Q: What does PET-OMat-S (machine-learned potential) give for Sn2C3Si3 [Cm] (+0.75% uniaxial strain along [001])?
A: The E_strain is 0.519 meV/atom and the tension-positive uniaxial stress is 1.463 GPa.

Q: What does DFT-LDA give for HfO6Sr2Ti [P4/mmm, tetragonal]?
A: The average volume per atom is 12.5 Å³ per atom.

Task: estimate the r²SCAN result for N4NbW2Zr [Pmm2, orthorhombic].
Answer: formation energy -0.92 eV/atom

Q: What does MACE-MPA-0 (machine-learned potential) give for HfMoSi6Zr [P2, monoclinic]?
A: The wavenumber of the lowest-lying optical phonon at the Brillouin zone centre (negative if imaginary) is 110.2 1/cm.

Q: What does GGA-PBEsol give for N2NbTa [P-3m1, trigonal] (+2.25% [1-100]/[0001] shear strain)?
A: The density of states N(E) averaged over approximately EF ± 0.2 eV is 0.204 states/eV per atom, the E_strain is 3.657 meV/atom and the shear stress is 4.976 GPa.

Task: estimate the MS2 result for CoNiAl2 [Imm2].
Answer: magnetization M 0.27 μB per atom

Task: estimate the GGA-PBEsol result for Cd3Se2Te2Zn [Cmm2, orthorhombic] (under biaxial strain of -0.5% in the (010) plane).
Answer: theoretical minimum vertical band gap 0.316 eV

Q: What does optB88-vdW give for Ag5In3O4 [C2/m, monoclinic] (under an applied pressure of 12 GPa)?
A: The density of states N(E) averaged over approximately EF ± 0.4 eV is 0.318 states/eV per atom.

Task: estimate the HSE result for diamond-cubic Ge (under an applied pressure of 3 GPa) (remark: doubtful: the step to a band edge, which was taken from another method's bands, may not hold here).
Answer: theoretical minimum vertical band gap 0.849 eV

Task: estimate the WC result for O5TaV [Pmn2_1, orthorhombic] (under biaxial strain of +1.6% in the (010) plane).
Answer: E_strain 6.721 meV/atom and average in-plane stress (σxx + σyy)/2 (tensile > 0) 4.941 GPa

Q: What does GFN1-xTB (tight binding) give for Al3AsP2 [P3m1, trigonal] (-3.6% axial strain in the [0001] direction)?
A: The E_strain is 10.19 meV/atom and the tension-positive uniaxial stress is -4.202 GPa.

Q: What does optB88-vdW give for Sr2IrPdO6 [I4/m]?
A: The magnetization M is 0.17 μB per atom.

Q: What does GGA-PBE give for Cd4SeTe3 [P-4m2, tetragonal]?
A: The theoretical E_gap is 0.63 eV.

Task: estimate the r²SCAN result for BP2Sc [P-3m1, trigonal] (under an applied pressure of 5 GPa).
Answer: average volume per atom 14.5 Å³ per atom

Task: estimate the MACE-MPA-0 (machine-learned potential) result for HfO6Pb2Ru [Fm-3m, cubic] (+0.75% axial strain in the [110] direction).
Answer: E_strain 0.358 meV/atom and tension-positive uniaxial stress 1.131 GPa

Task: estimate the rigid-ion Morse (force field) result for O2Si [R32, rhombohedral] (remark: without LO-TO splitting).
Answer: top zone-centre optical mode 1042 1/cm
When O2Si (P42/mnm) is measured, the highest zone-centre phonon is 966.2 cm⁻¹ (Raman).